Calculated properties

formula	space group	theory	result	lab value
Li2PbO2	Pmn21	r²SCAN	volume per atom 13.8 Å³ per atom	-
SrMgNiH4	P213	r²SCAN	volume per atom 11.6 Å³ per atom	volume = 11.71 Å³/atom (diffraction)
C4O2N4S2	Pnnm	r2SCAN+D4	calculated Eg 2.69 eV	-
L12 FeNi3	Pm-3m	r²SCAN	volume per atom 10.8 Å³ per atom	volume = 11.14 Å³/atom (diffraction)
Fr2TlBr5	P4/mmm	r2SCAN+rVV10	heat of formation -1.33 eV per atom	-
LiTaMoO6	P-421m	r²SCAN	heat of formation -2.56 eV per atom	-
Hf3RhIr2Bi3	P3m1	HSE06	calculated Eg (direct) 0.36 eV	-
Na2U3F12	P3	PBEsol	average linear CTE at 300 K from full quasi-harmonic PBEsol calculations 20.3 ppm/°C; PBEsol share of the thermal expansion from γ > 0 modes offset by γ < 0 modes at 300 K 3 %	-
CaReB4	Cmmm	r²SCAN	total magnetic moment per atom 0.00 Bohr magnetons per atom	-
AgBr2	I-4	r2SCAN+rVV10	total magnetic moment per atom 0.00 Bohr magnetons per atom	-
BaLaMnH6	P4/nmm	PBE	ρ_calc 5.07 g/cm^3; atomization energy per atom 3.10 eV per atom	-
Ba6La2Au3	R-3m	PBEsol	ρ_calc 5.67 g/cm^3; density of states at the Fermi energy 1.33 per eV per atom	-